Calculations on PtO (F-43m) with MACE-MPA-0 (machine-learned potential) yield an atomic volume of 15 Å^3/atom. Experiment gives PtO (P42/mmc) a volume of 12.34 Å³/atom (diffraction). Calculations on ScHfNO2 (I2_12_12_1) ((001) biaxial strain, ε = +1%) with PBEsol yield an atomic volume of 12 Å^3/atom. With rVV10, we obtain for CTe2 (carbon ditelluride) (Pa-3) an atomic volume of 22 Å^3/atom. Calculations on GeSn3S6Te2 (P3m1) with r²SCAN+D3(BJ) yield an atomic volume of 24 Å^3/atom. With MACE-MPA-0 (machine-learned potential), we obtain for Nb8Pd (Fmmm) an atomic volume of 18 Å^3/atom. With r2SCAN, we obtain for Ti4AlSiC2 (P-6m2) an atomic volume of 13 Å^3/atom. Calculations on pyrochlore calcium pyrotantalate (-0.5% axial strain in the [110] direction) with PET-OMAD-S (machine-learned potential) yield an atomic volume of 13 Å^3/atom. Measurements on unstrained Ca2Ta2O7 (Fd-3m) find a volume of 12.67 Å³/atom (diffraction). Calculations on Cr3FeAl4 (P4/mmm) with MACE-MPA-0 (machine-learned potential) (remark: not the ground state) yield an atomic volume of 13 Å^3/atom. With PBEsol, we obtain for Zn2GaPN4 (I-4) an atomic volume of 11 Å^3/atom. With HISS, we obtain for Na2Ge4O9 (Pca2_1) an atomic volume of 12 Å^3/atom. In experiments on Na2Ge4O9 (P-3c1), the volume is 11.96 Å³/atom (295 K, diffraction). With r²SCAN+D3(BJ), we obtain for Ti3S4Te2 (P-3m1) ((0001) biaxial strain, ε = -1.5%) an atomic volume of 21 Å^3/atom. Calculations on Nb2Ta5 (R-3m) with PET-OMat-S (machine-learned potential) yield an atomic volume of 18 Å^3/atom. Calculations on NbRh8 (I4/mmm) with OFR2 yield an atomic volume of 14 Å^3/atom. With HSE06, we obtain for V7Zn (I4/mmm) an atomic volume of 13 Å^3/atom. Calculations on TaNbCo4Mo2 (P-4m2) ((001) biaxial strain, ε = +1.5%) with r2SCAN yield an atomic volume of 13 Å^3/atom. With r2SCAN, we obtain for CrTiSiC3 (P3m1) an atomic volume of 12 Å^3/atom. Calculations on SrMoS3 (Pm-3m) with MACE-MPA-0 (machine-learned potential) yield an atomic volume of 22 Å^3/atom. Calculations on In3AsSb2 (P-3m1) (P3m1 order with 17% unlike pairs) with PBEsol (remark: doubtful: a label or description may not fit the structure that was computed) yield an atomic volume of 26 Å^3/atom. Calculations on FeRh2S4 (P-1) (+1% axial strain in the [001] direction) with PBEsol yield an atomic volume of 15 Å^3/atom. With HSE06, we obtain for BaNiF6 (R-3m) (+3% biaxial strain in the (0001) plane) an atomic volume of 14 Å^3/atom. Calculations on CsCl-type caesium bromide with PET-OMAD-S (machine-learned potential) yield an atomic volume of 38 Å^3/atom. Calculations on TiNbMoCu (Pmmm) ((001) biaxial strain, ε = +1%) with vdW-DF2 yield an atomic volume of 17 Å^3/atom. With MACE-MPA-0 (machine-learned potential), we obtain for Ni5Cu3 (Cmmm) an atomic volume of 11 Å^3/atom. With r2SCAN, we obtain for Cu2AsCl (P3m1) (pressure: 3 GPa) an atomic volume of 16 Å^3/atom.